Calculated properties

TcSr$_{2}$O$_{4}$(0 0 1) (I4/mmm, No. 139) by DFT (r2SCAN) -> surface energy per unit area 0.81 J m⁻²
Na$_{2}$B$_{2}$Se$_{7}$ (C2/c, No. 15) by DFT (r2SCAN) -> cell volume per atom 24.0 Å^3/atom; vs experimental value: volume = 23.54 Å³/atom (diffraction)
Zn$_{3}$TeSe$_{2}$(0 1 0) (Cc, No. 9) by DFT (r2SCAN) (remark: on (010), next to Se and Zn) -> r2SCAN activation energy for H$_{2}$ dissociation from the gas phase 1.225 eV, dissociative chemisorption energy of H$_{2}$ with fragments on neighbouring sites at the r²SCAN level 1.05 eV, transition-state energy E$_{TS}$ for dissociative adsorption of H$_{2}$ (r²SCAN) 1.23 eV
KZnScS3 (Cmcm) by DFT (r2SCAN) -> lowest formation energy of an A$_{B}$ + B$_{A}$ antisite defect pair 1.76 eV